Compound & Symmetry & observed & Method & Volume per atom [Å³/atom] \\
\hline
Bi2GeO5 & Cmc21 & volume = 14.46 Å³/atom (diffraction) & hybrid DFT (HSE06) & 15 \\
BaEr2Se4 & Pnma & volume = 27.92 Å³/atom (100 K, diffraction) & HSEsol & 27 \\
LiCaPO4 & P31c & volume = 11.63 Å³/atom (diffraction) & DFT (r2SCAN) & 12 \\
Pb2ZnF6 & Cmce & - & r²SCAN+rVV10 & 13 \\
CePdSb & P63mc & - & DFT (r2SCAN) & 25 \\
Y2RhAs & Cmcm & - & DFT (PBE) & 23 \\
K2ReN3 & Cmc21 & - & DFT (PBE) & 21 \\
Hf5Sn2Te3S9 & Cm & - & DFT (r2SCAN) & 28 \\
BaMnAsP & Imm2 & - & DFT (r2SCAN) & 24 \\
Rb2PdI5 & P4/mmm & - & r²SCAN+rVV10 & 42 \\
SmMg3CuCd & Cmmm & - & DFT (r2SCAN) & 22 \\
Cr5BS8 & F-43m & - & DFT (r2SCAN) & 17 \\